crystal	space group	functional	total magnetic moment per atom [Bohr magnetons per atom]	experiment
Ba2Ag3US6	C2/m	r2SCAN+rVV10	0.00	-
LuCrB4	Pbam	DFT-r2SCAN	0.00	-
Ca3Ru2O7	P2/c	DFT-r2SCAN	0.33	-
Mn2Ti2O5Br2	I4/mmm	r2SCAN+U+rVV10	0.00	-
C5H8BrCuF2NO2	P21/m	r2SCAN+rVV10	0.00	-
CeFe9Si4	I4/mcm	DFT-r2SCAN	1.44	saturation moment per atom 0.4071 μB (tetragonal, ordered NaZn13-derived, 10 K, SQUID magnetometry at 7 T)
Co7Ge	Pmm2	DFT-r2SCAN	1.50	-
MnNbS4	P2/m	r2SCAN+rVV10	0.62	-
K2PbNiO4	C2	r2SCAN+U	0.25	-
TaVPt2	Cmmm	DFT-r2SCAN	0.00	-
Ag4CuF5	I4/m	DFT-r2SCAN	0.00	-
Rb4NaCe3Te8	R-3m	r2SCAN+rVV10	0.00	-
Mn2C	Pbcn	DFT-r2SCAN	1.78	-
MnTi4N5	I4/mmm	DFT-r2SCAN	0.00	-
Sc3MgN	P21/m	DFT-r2SCAN	0.00	-
HfCoPtZn	F-43m	DFT-r2SCAN	0.00	-